Computed values

r²SCAN+rVV10 predicts that Cs2PbI4 in I4/mmm has a calculated density of 4.41 g/cm^3 and a cohesive energy of 2.81 eV/atom.

r²SCAN predicts that orthorhombic ScZrTaB6 in Amm2, #38 has a signed distance to the hull of all other phases (positive above) of 28 meV atom⁻¹ and an electronic DOS g(E_F) of 0.12 per eV per atom.

In experiments on Sr(ClO4)2 (phase not stated), the formation enthalpy is -762.69 kJ/mol (298 K). r²SCAN gives Sr(ClO4)2 in C2/m a heat of formation of -0.69 eV/atom.

r²SCAN+U predicts that triclinic Cs4CoFe3O8 in P1, #1 has a calculated smallest direct band-gap energy E_g,dir of 1.72 eV.

r²SCAN+rVV10 predicts that orthorhombic MnNi2N in Pbcm, #57 has a maximum local moment m_max of 3.18 μ_B, a net magnetization of 0.36 T, an unsigned degree of spin polarisation at E_F of 41 % and an energy gain of the FM state over the most stable alternative spin configuration of -23 meV per magnetic atom.

r²SCAN+rVV10 gives KAuBr2 in I4/mcm a calculated VBM–CBM gap of 2.81 eV.

r²SCAN gives hexagonal CaMoN2 in P6_3/mmc, #194 a heat of formation of -1.08 eV/atom.

r²SCAN+rVV10 gives monoclinic Pt2BrCl3 in P2_1, #4 a heat of formation of -0.48 eV/atom.

As measured, EuGd2O4 (Pnma) has a saturation moment per atom of 3 μB (powder, in a saturating field, DC magnetization down to 2 K). GGA-PBE predicts that orthorhombic EuGd2O4 in Cmcm, #63 has a maximum local moment m_max of 6.73 μ_B, a net magnetization of 0.76 T, an unsigned degree of spin polarisation at E_F of 81 % and an energy gain of the FM state over the most stable alternative spin configuration of -15 meV per magnetic atom.

r²SCAN predicts that monoclinic Sr2(SO4)F2 in C2, #5 has a net spin moment of 0.00 μ_B/atom.

r²SCAN+U predicts that triclinic LiMo2O4 in P-1, #2 has a net spin moment of 0.00 μ_B/atom.

r²SCAN+rVV10 predicts that trigonal Bi2ReO6Cl in P-3m1, #164 has a net spin moment of 0.00 μ_B/atom.

r²SCAN gives triclinic K2Sr2Mo3O12 in P1, #1 (ISPIN = 1) a V/N of 18.8 A^3/atom.

r²SCAN predicts that monoclinic Rb2Pb3O7 in C2/m, #12 has a high-frequency dielectric constant ε_∞ (r2SCAN) of 5.20.

r²SCAN predicts that monoclinic Sn2P2S6 (tin hexathiohypodiphosphate) in Pc, #7 has a high-frequency dielectric constant ε_∞ (r2SCAN) of 7.31.

HSEsol gives tetragonal KMgBi in P4/nmm, #129 a net spin moment of 0.00 μ_B/atom.